{"compound": "monoclinic Ba₂Sb₂S₅", "space_group": "P2₁/c, No. 14", "method": "LDA", "calculated smallest valence-to-conduction band gap at the same k-point [eV]": 1.405}
{"compound": "BN", "space_group": "F-43m", "system": "-1.5% uniaxial strain along [111], other dimensions held", "method": "non-SCC DFTB (tight binding)", "calculated smallest valence-to-conduction band gap at the same k-point [eV]": 8.887, "measured": "BN (hexagonal (layered), P63/mmc): smallest direct gap = 6.42 eV (film, 300 K, photocurrent excitation spectroscopy)"}